IrLuBa₂O₆ (space group Fm3̄m, no. 225) was studied in r2SCAN, where its magnetic moment equals 0.2 μB per atom.
Ru₃Ba₂O₁₀ (space group C2/m, no. 12) was studied in r2SCAN, where its magnetic moment equals 0.0 μB per atom.
CuMg(SO4)2 (space group P21/c) was studied in r2SCAN, where its magnetic moment equals 0.0 μB per atom.
Within r2SCAN, SrNp2F12 (space group I4/mcm) is found to have a magnetic moment of 0.0 μB per atom.
Within r²SCAN+U, Mo₂VCsO₈ (space group P3̄m1, no. 164) is found to have a magnetic moment of 0.0 μB per atom.
V₃MgO₆ (space group P1, no. 1) was studied in r²SCAN+U, where its magnetic moment equals 0.5 μB per atom.
Within r²SCAN+U, kosmochlor (CrNaSi₂O₆) is found to have a magnetic moment of 0.3 μB per atom.
PtCuLa₄Ba₂O₁₀ (space group Cmmm, no. 65) was studied in r2SCAN, where its magnetic moment equals 0.1 μB per atom.
Within r2SCAN, τ-manganese aluminum (space group P4/mmm, no. 123) is found to have a magnetic moment of 0.0 μB per atom.
Within r2SCAN, IrY₃O₇ (space group P2₁/m, no. 11) is found to have a magnetic moment of 0.0 μB per atom.
Within r2SCAN, LiTiTe2 (space group P-3m1) is found to have a magnetic moment of 0.2 μB per atom.
Within r2SCAN, Sr₆FeC₂N₇ (space group P2₁2₁2, no. 18) is found to have a magnetic moment of 0.0 μB per atom.
RuBaF₆ (space group R3̄m, no. 166) was studied in r2SCAN, where its magnetic moment equals 0.0 μB per atom.
L12 Pt₃Fe was studied in r2SCAN, where its magnetic moment equals 0.0 μB per atom. Measurements on Fe0.25Pt0.75 (alloy, Fm-3m) find a saturation moment per atom of 0.94 μB (4.2 K, magnetization).
monazite lanthanum chromate(V) was studied in r²SCAN+U, where its magnetic moment equals 0.2 μB per atom.
Within r2SCAN, Ba3IrO6 (space group P4/mnc) is found to have a magnetic moment of 0.0 μB per atom.
Within r2SCAN, yttrium ruthenate (Y₂Ru₂O₇) (space group Fd3̄m, no. 227) is found to have a magnetic moment of 0.0 μB per atom.
Within r²SCAN+U, CrBaSi₄O₁₀ (space group P4/ncc, no. 130) is found to have a magnetic moment of 0.0 μB per atom.
IrScFeO₆ (space group P3̄1c, no. 163) was studied in r²SCAN+U, where its magnetic moment equals 0.2 μB per atom.
Within r²SCAN+U, Rb2NaTiF6 (space group Immm) is found to have a magnetic moment of 0.1 μB per atom.
Within r²SCAN+U, NiCaF₄ (space group C2/c, no. 15) is found to have a magnetic moment of 0.0 μB per atom.
Within r²SCAN+U, MoYbSr₂O₆ (space group P2₁/c, no. 14) is found to have a magnetic moment of 0.0 μB per atom.
YbRu2Ge2 (space group I4/mmm) was studied in r2SCAN, where its magnetic moment equals 0.0 μB per atom.
Mg₂CuF₆ (space group P4₂/mnm, no. 136) was studied in r2SCAN, where its magnetic moment equals 0.0 μB per atom.
dicalcium cuprate (Ca₂CuO₃) (space group Immm, no. 71) was studied in r2SCAN, where its magnetic moment equals 0.0 μB per atom.
Within r²SCAN+U, CuMnSbO6 (space group P42nm) is found to have a magnetic moment of 0.0 μB per atom.
Within r2SCAN, Ir₂BaO₆ (space group R3, no. 146) is found to have a magnetic moment of 0.0 μB per atom.
Within r²SCAN+U, MoBaF₅ (space group C2/c, no. 15) is found to have a magnetic moment of 0.0 μB per atom.
Within r²SCAN+U+rVV10, VNaCs₂Cl₆ (space group Fm3̄m, no. 225) is found to have a magnetic moment of 0.2 μB per atom.
CuSr₂Ge₂O₇ (space group P4̄2₁m, no. 113) was studied in r2SCAN, where its magnetic moment equals 0.0 μB per atom.
CuEuSF (space group P4/nmm, no. 129) was studied in r2SCAN, where its magnetic moment equals 1.8 μB per atom.
gadolinium calcium oxyborate (Ca₄GdO(BO₃)₃) (space group Cm, no. 8) was studied in r2SCAN, where its magnetic moment equals 0.0 μB per atom.